First-principles data

Within B3LYP, rhombohedral Al₇P₃As₂Sb₂ in R3m, #160 (-4.5% equibiaxial strain in (0001)) is found to have a theoretical smallest valence-to-conduction band gap at the same k-point of 1.696 eV.

hexagonal MoSeTe in P6̄m2, #187 (+2.25% (0001) biaxial strain, out-of-plane dimension fixed) was studied in HSE06, where its theoretical smallest valence-to-conduction band gap at the same k-point equals 1.297 eV.

orthorhombic SnPbO₃ in Amm2, #38 was studied in HSE06, where its theoretical smallest valence-to-conduction band gap at the same k-point equals 4.606 eV. In experiments on SnPbO3 (Fd-3m), the band gap is 2.8 eV (powder, UV-vis diffuse reflectance).

Within PBEsol, rhombohedral Li₃BiS₃ in R3c, #161 is found to have a theoretical smallest valence-to-conduction band gap at the same k-point of 2.684 eV.

Within rSCAN, monoclinic ZrSn₂PtS₈ in C2/m, #12 is found to have a theoretical smallest valence-to-conduction band gap at the same k-point of 1.065 eV.

Ga2TeSe in R3m (-2.4% biaxial strain in the (0001) plane) was studied in rev-vdW-DF2, where its theoretical smallest valence-to-conduction band gap at the same k-point equals 0.671 eV. Experimentally, GaTe0.5Se0.5 (alloy, monoclinic, C2/m) has a band gap of 1.8 eV (nanostructure, photoluminescence).

Within HSE06@PBE, tetragonal NbNO in I4₁md, #109 (+3% (001) biaxial strain, out-of-plane dimension fixed) is found to have a theoretical smallest valence-to-conduction band gap at the same k-point of 2.772 eV. Experiment gives NbNO (P21/c) a band gap of 2.1 eV (film).

Within PBE0@PBE, rhombohedral InGaO₃ in R3c, #161 is found to have a theoretical smallest valence-to-conduction band gap at the same k-point of 3.772 eV. Measurements on InGaO3 (β-Ga2O3 type, C2/m) find a band gap of 3.3 eV (approximate).

Within PBE+D3, a sheet of MgPbO2 (+1.5% biaxial strain in its plane) is found to have a theoretical smallest valence-to-conduction band gap at the same k-point of 3.367 eV.

Within HSE06, tetragonal TiGeO₄ in P4̄2₁m, #113 is found to have a theoretical smallest valence-to-conduction band gap at the same k-point of 3.180 eV.

Within r2SCAN, trigonal SnZnO₂ in P3m1, #156 is found to have a theoretical smallest valence-to-conduction band gap at the same k-point of 0.947 eV.

monoclinic ZnSiO₃ in Cm, #8 ([001] axis strained uniaxially by -1%) was studied in r2SCAN, where its theoretical smallest valence-to-conduction band gap at the same k-point equals 1.660 eV.

cubic Lu₂Si₂O₇ in Fd3̄m, #227 was studied in HSE06@PBE, where its theoretical smallest valence-to-conduction band gap at the same k-point equals 7.381 eV. Experimentally, Lu2Si2O7 (C2/m) has an optical gap of 7.15 eV (10 K, exciton peak in synchrotron VUV luminescence excitation).

tetragonal Ge₅HfN₈ in I4̄, #82 was studied in PBE0, where its theoretical smallest valence-to-conduction band gap at the same k-point equals 3.186 eV.

Within HSE06@PBE, rhombohedral B₆O in R3̄m, #166 ([11̄00] axis strained uniaxially by -1.6%) is found to have a theoretical smallest valence-to-conduction band gap at the same k-point of 2.852 eV.

monoclinic Ge₄SSeTe₂ in Pm, #6 (-2% equibiaxial strain in (001)) was studied in HSE06@PBE, where its theoretical smallest valence-to-conduction band gap at the same k-point equals 0.868 eV.